DFT results

| Compound | Symmetry | Case | Theory | Result | experimental value |
|---|---|---|---|---|---|
| Ti4PtZn | Cmmm | on the lattice of Hf4PtZn | GGA-PBEsol | frequency of the lowest Γ-point optical mode (negative values denote imaginary frequencies) -69.18 cm-1 | - |
| zinc-blende beryllium sulfide | No. 216 | - | GW (G0W0@r²SCAN) | calculated band-gap energy 4.70 eV | band gap 5.5 eV |
| ilmenite zinc metastannate | - | uniaxially strained by +2.4% along [0001] | HSE | calculated band-gap energy 3.38 eV | unstrained ZnSnO3 (R-3): band gap 3.7 eV (powder, optical absorption) |
| Br2 Cs2 I2 Pt1 | No. 25 | - | SevenNet-0 (machine-learned potential) | bulk modulus B0 8 GPa | - |
| Cd4 S4 Se1 Zn1 | No. 160 | +1.2% (0001) biaxial strain | Stillinger-Weber (force field) | mean atomic volume 24.8 Å³ per atom | - |
| O5 S1 W2 | No. 99 | +1.5% (110) biaxial strain | HSE | mean atomic volume 19.8 Å³ per atom | - |
| Fr1 Hg1 Li1 S2 | No. 119 | - | r²SCAN | frequency of the lowest Γ-point optical mode (negative values denote imaginary frequencies) 39.27 cm-1; mean electronic dielectric constant ε∞ 5.164; directionally averaged long-wavelength refractive index 2.272 | - |
| Cu1 Ga2 Li1 S1 Se3 | No. 1 | - | GGA-PBEsol | average electron effective mass 0.14 m_e | - |